Calculated properties

| Formula | Symmetry | System | Functional | Remark | Result | measured |
|---|---|---|---|---|---|---|
| FePt | P-6m2 | - | GGA-PBEsol | - | magnetic moment 1.56 μ_B/atom | FePt (L1_0, P4/mmm): saturation moment per atom 1.7 μB (approximate value, magnetometry) |
| InN | - | - | PET-OMat-S (machine-learned potential) | - | bulk elastic modulus 119 GPa | bulk modulus 125.5 GPa (wurtzite, X-ray diffraction) |
| C15 ScIr2 | Fd-3m | -0.8% biaxial strain in the (110) plane | GGA-PBE | - | near-Fermi-level density of states (DOS, window half-width ≈ 0.2 eV) 0.665 states/eV per atom; strain energy per atom 2.883 meV atom⁻¹; average in-plane stress (σ_xx + σ_yy)/2 (tensile > 0) -3.349 GPa | - |
| HfNbV2O8 | C2/m | +2.4% biaxial strain in the (100) plane, other dimensions held | PET-OMat-S (machine-learned potential) | - | strain energy per atom 18.08 meV atom⁻¹; average in-plane stress (σ_xx + σ_yy)/2 (tensile > 0) 10.12 GPa | - |
| Mg4CuS5 | I4/mmm | - | GGA-PBE | - | near-Fermi-level density of states (DOS, window half-width ≈ 0.2 eV) 0.323 states/eV per atom | - |
| delta2-MoN | - | -1% uniaxial strain along [1-100] | RPBE | - | calculated VBM–CBM gap 0.00 eV | unstrained MoN (hexagonal, ordered, P63mc): band gap 0 eV (a metal, no gap) |
| WSSe | P3m1 | +0.8% biaxial strain in the (0001) plane | HSE06@PBE | - | calculated VBM–CBM gap 1.08 eV | WSSe (P3m1): optical gap 1.9 eV (film, 1 layer, 0 K, photoluminescence) |
| ordered PdSe1.5S0.5 | Pc | at 1 GPa | GGA-PBE | - | near-Fermi-level density of states (DOS, window half-width ≈ 0.4 eV) 0.316 states/eV per atom | - |
| In2Ga3AlN6 | Cm | - | GFN1-xTB (tight binding) | without LO-TO splitting | maximum zone-center phonon frequency (no LO-TO splitting) 506 cm^-1 | - |
| TiTaRuPt | Pmmm | - | PET-OMat-S (machine-learned potential) | - | G_VRH 73.85 GPa; isotropic Young's modulus in the Voigt–Reuss–Hill (VRH) scheme 199.0 GPa; Hill-averaged Poisson ratio 0.347; longitudinal acoustic velocity (polycrystalline average) 4.775 km s⁻¹; transverse acoustic velocity v_T in polycrystalline form 2.310 km s⁻¹; Debye temperature (elastic) 308.4 K | - |
| NaHZnSiO4 | P212121 | +1.5% biaxial strain in the (100) plane | HSE06@PBE | - | calculated min. direct gap 5.388 eV | - |
| Nb2Cr2CN | P4mm | - | DFT-LDA | - | calculated VBM–CBM gap 0.00 eV | - |
| bcc Cs | - | -3% biaxial strain in the (111) plane | GGA-PBEsol | - | near-Fermi-level density of states (DOS, window half-width ≈ 0.2 eV) 1.262 states/eV per atom; ⟨v_F⟩ 5.291 10⁵ m/s; average in-plane stress (σ_xx + σ_yy)/2 (tensile > 0) -0.111 GPa | - |
| Ba2TiSnO6 | Amm2 | +2.4% uniaxial strain along [001] | GGA-PBEsol | - | a 8.003 Å; b lattice parameter 5.785 Å; c 5.955 Å; theoretical density 6.472 g/cm3; mean nearest-neighbour (NN) spacing 2.125 Å; minimum first-shell coordination distance d_min of O 1.839 Å | - |
| MoZrS4 | Cmmm | - | TPSS | - | calculated VBM–CBM gap 0.00 eV | - |
| WMoO4 | P21/c | on the lattice of WVO4 | GGA-PBE | - | near-Fermi-level density of states (DOS, window half-width ≈ 0.4 eV) 0.504 states/eV per atom; spin polarization near the Fermi level -3.35 %; largest local magnetic moment (spin contribution) 0.614 μB | - |
| MoSSe | P-6m2 | +1.5% biaxial strain in the (0001) plane, other dimensions held | SevenNet-0+D3(BJ) (machine-learned potential) | - | strain energy per atom 6.491 meV atom⁻¹; average in-plane stress (σ_xx + σ_yy)/2 (tensile > 0) 3.612 GPa | - |
| cubic CaHfO3 | - | at 3 GPa | r2SCAN meta-GGA | - | average volume per atom 13.2 Å³/atom | - |
| Cd2MnZnO4 | Cm | - | GGA-PBE | - | calculated VBM–CBM gap 0.00 eV | - |
| PtGe2 | Pnnm | - | vdW-DF-cx | - | near-Fermi-level density of states (DOS, window half-width ≈ 0.2 eV) 0.374 states/eV per atom | - |
| ordered Hg0.5Zn0.5Se | P3m1 | +1.6% biaxial strain in the (10-10) plane, other dimensions held | HSE06 hybrid DFT | - | calculated min. direct gap 0.634 eV | - |
| Si5CGe4 | R3m | -2% uniaxial strain along [0001] | r2SCAN meta-GGA | - | near-Fermi-level density of states (DOS, window half-width ≈ 0.2 eV) 0.052 states/eV per atom; strain energy per atom 5.162 meV atom⁻¹; tension-positive uniaxial stress -4.294 GPa | - |
| Mn2PI | R-3m | - | SevenNet-0 (machine-learned potential) | not the ground state; doubtful: it relaxed to a cell whose proportions differ from the given one's by over 8% | formation energy from the elements -0.11 eV atom⁻¹ | - |
| MgZnGa4O8 | F-43m | - | GGA-PBEsol | - | average volume per atom 10.4 Å³/atom | - |
| WSe3 | P4/ncc | - | PW91 | - | electron effective mass m* 0.71 m₀ | - |
| La2ScAlO6 | P-6m2 | on the lattice of Y2ScAlO6 | MACE-MPA-0 (machine-learned potential) | without LO-TO splitting | maximum zone-center phonon frequency (no LO-TO splitting) 872 cm^-1 | - |
| CsCrI3 | P63/mmc | - | GGA-PBEsol | - | largest local magnetic moment (spin contribution) 3.612 μB | CsCrI3 (β, Pbcn): ordered moment 3.16 μB (for Cr, 1.2 K, neutron diffraction) |
| beta-Si3N4 | - | +2% biaxial strain in the (10-10) plane | r2SCAN meta-GGA | - | calculated VBM–CBM gap 4.49 eV | unstrained Si3N4 (amorphous): band gap 5.0 eV (stoichiometric) |
| ordered BiTe0.5Se0.5 | P3m1 | +1.5% uniaxial strain along [11-20], other dimensions held | PBE+D3(BJ) | - | mean nearest-neighbour (NN) spacing 3.016 Å; minimum first-shell coordination distance d_min of Bi 2.894 Å; maximum distance from Bi to its first-shell neighbors 3.405 Å | - |
| Pd2Si | P-62m | - | r2SCAN meta-GGA | - | calculated VBM–CBM gap 0.00 eV | band gap 0 eV (a metal, no gap) |
| PtSSe | - | sheet, +1.5% biaxial strain in its plane | DFT-LDA | - | calculated VBM–CBM gap 1.33 eV | - |
| CrSBr | - | sheet, +2.4% uniaxial strain in its plane, at right angles to a shortest lattice vector, other dimensions held | WC | - | electron affinity χ 5.61 eV | - |